Calculated properties

SrZnSn2O6 (space group P4/mmm) | GGA-PBE | electron effective mass m*: 0.21 m_e
Sb3B5N8 (space group Pmm2), at 1 GPa | rev-vdW-DF2 | density: 4.467 g cm⁻³ | average nearest-neighbor distance ⟨dNN⟩: 1.602 Å | avg. NN distance at the Sb site (3 neighbors): 2.137 Å
Cs2PNO6 (space group Pm), +2% biaxial strain in the (100) plane, other dimensions held | GGA-PBEsol | strain energy per atom: 1.026 meV per atom | average in-plane stress (tensile positive): 0.456 GPa
In2AlP2Sb (space group Imm2) | GGA-PBEsol | a-axis length: 4.187 Å | b: 4.227 Å | length of lattice vector c: 17.84 Å | density: 4.631 g cm⁻³ | average nearest-neighbor distance ⟨dNN⟩: 2.524 Å | minimum distance from Al to its nearest neighbors: 2.433 Å
rutile SnO2 (space group P42/mnm), under biaxial strain of +2.4% in the (110) plane | GW (G0W0@PBE) | theoretical minimum direct band gap: 1.026 eV; vs expt.: unstrained SnO2 (tetragonal, P42/mnm): band gap = 3.6 eV
ordered In0.5Sc0.25Al0.25N (space group P3m1), constrained to the In2GaAlN4 lattice | GGA-PBE | theoretical bandgap energy: 0.97 eV
Bi2RuFeO6 (space group R3), under biaxial strain of +2% in the (0001) plane | GGA-PBEsol (remark: doubtful) | spin polarisation of the electronic states near the Fermi level: 39.17 %
ordered Ge0.125Si0.875 (space group Amm2), +1% strain along [001], no Poisson relaxation | r²SCAN | theoretical bandgap energy: 0.67 eV
rhombohedral BiFeO3 (space group R3c), +1.5% biaxial strain in the (0001) plane | HSE | theoretical bandgap energy: 3.25 eV
zinc-blende InP, under biaxial strain of -1% in the (001) plane | GW (G0W0@PBE) | theoretical bandgap energy: 1.05 eV; vs expt.: unstrained InP (F-43m): band gap = 1.34 eV (298 K)
B2PN (space group P-4m2) | r²SCAN | direction-averaged hole mass mh (harmonic mean): 0.276 m_e
GaN (space group P63/mmc) | PET-OMAD-S+D3(BJ) (machine-learned potential) | total energy per atom referenced to the wurtzite (B4) structure: 528.6 meV per atom
Sc3RhC4 (space group Immm) | r2SCAN+rVV10 | theoretical bandgap energy: 0.00 eV
rock-salt SrTe (space group Fm-3m), under uniaxial strain of -2.4% in the [001] direction | rSCAN | theoretical minimum direct band gap: 2.814 eV; vs expt.: unstrained SrTe (Fm-3m): smallest direct gap = 3.6 eV (optical spectroscopy)
Rb2MnFeF8 (space group P21/c) | r²SCAN | magnetic moment: 0.08 μ_B/atom
24R-SiC, +2.4% (0001) biaxial strain, out-of-plane dimension fixed | GGA-PBE | average nearest-neighbor distance ⟨dNN⟩: 1.909 Å | minimum distance from Si to its nearest neighbors: 1.907 Å | first-shell Si bond distance (max.): 1.934 Å
YAlN2 (space group P3m1), under biaxial strain of -0.8% in the (0001) plane | PET-OMAD-S (machine-learned potential) | average volume per atom: 13.9 Å³ per atom
ordered NiGe0.5Si0.5 (space group Pmc21) | DFT-LDA | a-axis length: 3.394 Å | b: 5.579 Å | length of lattice vector c: 5.132 Å | density: 7.452 g cm⁻³ | average nearest-neighbor distance ⟨dNN⟩: 2.268 Å | minimum distance from Ni to its nearest neighbors: 2.245 Å
ordered Cu2Sb0.5As0.5 (space group P4mm), under uniaxial strain of +2% in the [100] direction | AM05 | electronic DOS in a window of about ±0.2 eV centered on the Fermi energy: 0.307 states/eV per atom
In2AlAs3 (space group P3m1) | SevenNet-l3i5+D3(BJ) (machine-learned potential) | compression modulus: 59 GPa
w-BN | r2SCANh | theoretical minimum direct band gap: 9.711 eV; vs expt.: BN (hexagonal layered, P63/mmc): smallest direct gap = 6.36 eV (film, 300 K, photocurrent excitation spectroscopy)
ordered In0.25Al0.75P0.5As0.5 (space group R3m), under an applied pressure of 1 GPa | PBE+D3 | direction-averaged hole mass mh (harmonic mean): 0.271 m_e
NiSi2 (space group Fm-3m), +3.6% uniaxial strain along [001] | GFN1-xTB (tight binding) (remark: without LO-TO splitting) | ω_max(Γ): 210 cm⁻¹
ordered Ga0.75Al0.25As (space group P3m1), under an applied pressure of 2 GPa | GGA-PBE | ΔV/V0: -2.885 %
ordered Hf0.5Zr0.5 (space group P-6m2) | PET-MAD-S 1.6 (machine-learned potential) (remark: without LO-TO splitting) | ω_max(Γ): 136 cm⁻¹
antifluorite Rb2S (space group Fm-3m), -3% biaxial strain in the (001) plane | GGA-PBE | density: 2.957 g cm⁻³ | average nearest-neighbor distance ⟨dNN⟩: 3.335 Å | minimum distance from Rb to its nearest neighbors: 3.335 Å | first-shell Rb bond distance (max.): 3.335 Å | strain along the (001) plane normal: 2.041 %; vs expt.: unstrained Rb2S (Fm-3m): density = 2.91 g/cm³ (293 K)
ordered Hf0.5Zr0.25Ti0.25O2 (space group I-42m) | GGA-PBE | formation enthalpy: -3.40 eV atom⁻¹
TaReSSe3 (space group P3m1) | PBE+D3(BJ) | formation enthalpy: -0.58 eV atom⁻¹
HfZr2SiO8 (space group P2/m), constrained to the HfZr2TiO8 lattice | RPBE | electron effective mass m*: 0.92 m_e
trigonal Te | PBE+D3(BJ) | density: 6.673 g cm⁻³ | average nearest-neighbor distance ⟨dNN⟩: 2.908 Å | a-axis length: 4.298 Å | length of lattice vector c: 5.955 Å | smallest separation between any tellurium atom and another atom: 2.908 Å; vs expt.: density = 6.25 g/cm³ (hexagonal chains, 298 K), a = 4.456, c = 5.927 Å (hexagonal A8, 293 K)
β-Mo2N, under biaxial strain of +3% in the (001) plane | PET-OMAD-S (machine-learned potential) | strain energy per atom: 30.53 meV per atom | average in-plane stress (tensile positive): 13.52 GPa
TlSbO2 (space group P4mm), -0.75% biaxial strain in the (001) plane | PBE+D3(BJ) | strain energy per atom: 1.156 meV per atom | average in-plane stress (tensile positive): -1.196 GPa